DFT results

The (110) surface of NbP (I41md) (10.6 Å film) was studied in PBEsol, where its work function equals 3.91 eV.
the bcc K (111) surface (d_slab = 21.4 Å) was studied in PBE+D2, where its work function equals 2.21 eV. In experiments on K (bcc, Im-3m), the work function is 2.29 eV (298 K).
Within PBEsol, a slab model of the (111) surface of TiPt3 (roughly 9 Å in thickness, outermost Pt sites occupied by Ni) is found to have a work function of 4.74 eV.
Within LDA, the cubic YSn3 (111) surface (d_slab = 10.7 Å) is found to have a work function of 4.25 eV.
Within PBE+D3, an isolated sheet of AgSiF6 (P-1) (1 ML) is found to have a work function of 8.48 eV.
A slab model of the (001) surface of RuCoSi2 (roughly 9 Å in thickness, outermost Ru sites occupied by Pd) was studied in PBEsol, where its work function equals 4.64 eV.
A (110) film of NiAl (about 12 Å thick, with Cu for the outermost Al) was studied in AM05, where its work function equals 4.81 eV.
Within LDA, a substitutional bismuth impurity at the tellurium site (site 1 of 2) in a sheet of GeSb2Se2Te2 (1 out of 8) (remark: doubtful) is found to have a work function of 5.91 eV.
Within r²SCAN+D3(BJ), the ZrWGe2Si2 (010) surface (Amm2) (d_slab = 9.5 Å) is found to have a work function of 3.91 eV.
Within LDA, the fcc In (111) surface (d_slab = 10.7 Å) is found to have a work function of 4.03 eV. Measurements on In (phase not stated) find a work function of 4.12 eV (polycrystal or average over low-index faces).
Within PBE+D3(BJ), the fcc Ca (110) surface (d_slab = 9.6 Å) is found to have a work function of 2.84 eV. Experiment gives Ca (Fm-3m) a work function of 2.9 eV (photoelectric, photocathode table).
The (111) surface of La3Sn (Pm-3m) (8.7 Å film) was studied in PBE, where its work function equals 2.99 eV.
Within r2SCAN, an isolated sheet of hexagonal graphite (C) (2 monolayers) is found to have a work function of 4.31 eV. In experiments on C (P63/mmc), the work function is 4.8 eV (film, 7 layers, Kelvin probe force microscopy in ultra-high vacuum).
Within PBEsol, the (10-10) surface of C14 Be2Fe (P63/mmc) (10.8 Å film) is found to have a work function of 4.86 eV.
The (110) surface of B2 MgSc (Pm-3m) (10.1 Å film) was studied in r²SCAN+rVV10, where its work function equals 3.88 eV.
The (001) surface of Te (Pm-3m) (9.6 Å film) was studied in PBE, where its work function equals 4.43 eV. In the lab, Te (P3121) shows a work function of 4.8 eV (photoelectric).
Within PBE, the (110) surface of RuFe (Pm-3m) (8.4 Å film) is found to have a work function of 4.81 eV.
Within AM05, the (110) surface of L10 FePd (P4/mmm) (9.6 Å film) is found to have a work function of 4.35 eV.
the CaF2-type NiSi2 (110) surface (d_slab = 3.8 Å) was studied in r2SCAN, where its work function equals 4.52 eV. In the lab, NiSi2 (Fm-3m) shows a work function of 5.03 eV.
Within r2SCAN, the WMo (001) surface (Imma) (d_slab = 4.4 Å) is found to have a work function of 4.53 eV.
Within PBE, the Ni6MoSi6 (10-11) surface (P6/mmm) (d_slab = 11.0 Å) is found to have a work function of 4.94 eV.
Within LDA, the CoNi2Si6 (100) surface (Immm) (d_slab = 5.6 Å) is found to have a work function of 5.09 eV.
A (10-10) film of MoC (about 8 Å thick, with P for the outermost C) was studied in PBEsol, where its work function equals 4.99 eV.
Within PBE, the AgCuIn4 (100) surface (I422) (d_slab = 6.8 Å) is found to have a work function of 3.91 eV.
the Nb4C2PS (11-20) surface (P-6m2) (d_slab = 5.0 Å) was studied in PBE, where its work function equals 4.04 eV.
the TaNbCN (11-20) surface (P3m1) (d_slab = 7.5 Å) was studied in r2SCAN, where its work function equals 4.21 eV.
the TiSi2-type TiGe2 (100) surface (d_slab = 6.3 Å) was studied in RPBE, where its work function equals 3.90 eV.
the TiMo (010) surface (Cmmm) (d_slab = 11.6 Å) was studied in LDA, where its work function equals 5.06 eV.
the B2 RuAl (110) surface (Pm-3m) (d_slab = 4.2 Å) was studied in PBE, where its work function equals 4.71 eV.
the FeCoNi2 (110) surface (Pmm2) (d_slab = 4.1 Å) was studied in PBE, where its work function equals 4.91 eV.
the Hf2TiCN2 (001) surface (I4/mmm) (d_slab = 20.6 Å) was studied in LDA, where its work function equals 2.85 eV.
the B31 NiSi (110) surface (d_slab = 5.6 Å) was studied in PBEsol, where its work function equals 4.76 eV. Experimentally, NiSi (Pnma) has a work function of 4.82 eV.